Simulation summary

Formula & Space group & experiment & Theory & Cell volume per atom [A^3/atom] \\
\hline
NbSeS & P6₃mc, No. 186 & - & r2SCAN+rVV10 & 20.9 \\
LaZr₂Os₅Ir & I4mm, No. 107 & - & r2SCAN & 17.8 \\
Sr3GeN & Cmcm & - & r2SCAN+rVV10 & 26.7 \\
α-titanium monoxide & - & volume 10.80 Å³/atom (diffraction) & r2SCAN & 10.7 \\
Li2CaF4 & I4/mmm & - & r2SCAN & 10.5 \\
InGeTe3 & R-3 & - & r2SCAN & 33.4 \\
KZn(SO₄)Cl & P4/n, No. 85 & - & r2SCAN & 16.8 \\
Cd₂P₂Se₆ (cadmium phosphorus triselenide) & R3̄, No. 148 & - & r2SCAN+rVV10 & 24.8 \\
Ag₂GaS₂Cl & Cmc2₁, No. 36 & - & r2SCAN+rVV10 & 21.9 \\
Na₂H(OH) & R3m, No. 160 & - & r2SCAN & 14.6 \\
AgAuBr2 & Pccm & - & HSE06+D3 & 25.9 \\
BaSr₄CaO₆ & Pmmm, No. 47 & - & HSE06 & 17.3 \\
CaMg₄Pb₂Ge & Amm2, No. 38 & - & r2SCAN & 27.2 \\
ordered AgTe₁.₂₅Se₀.₇₅ & P3̄m1, No. 164 & - & r2SCAN+rVV10 & 24.3 \\
MgAl₂O₄ (magnesium aluminate) & R32, No. 155 & MgAl2O4 (Fd-3m): volume 9.42 Å³/atom (diffraction) & r2SCAN & 15.7 \\
NaCuTe & P4/nmm, No. 129 & volume 22.73 Å³/atom (diffraction) & r2SCAN & 22.5 \\
Ta2VN3 & P-62m & - & r2SCAN & 10.8 \\
Cs2CaZn2Te4 & Ibam & - & r2SCAN & 39.3 \\
VAlB₄ & Immm, No. 71 & - & r2SCAN & 8.1 \\
LaBi2O4I & P4/mmm & volume 19.32 Å³/atom (diffraction) & r2SCAN & 19.7 \\
RbBiTi₂O₆ & P4mm, No. 99 & - & PBEsol & 12.8 \\
Ca₂MgN & R3̄m, No. 166 & - & LDA & 22.4 \\
ScCuGe & P4/nmm & - & r2SCAN & 16.5 \\
LiCdSb & P6₃mc, No. 186 & - & r2SCAN+rVV10 & 24.0 \\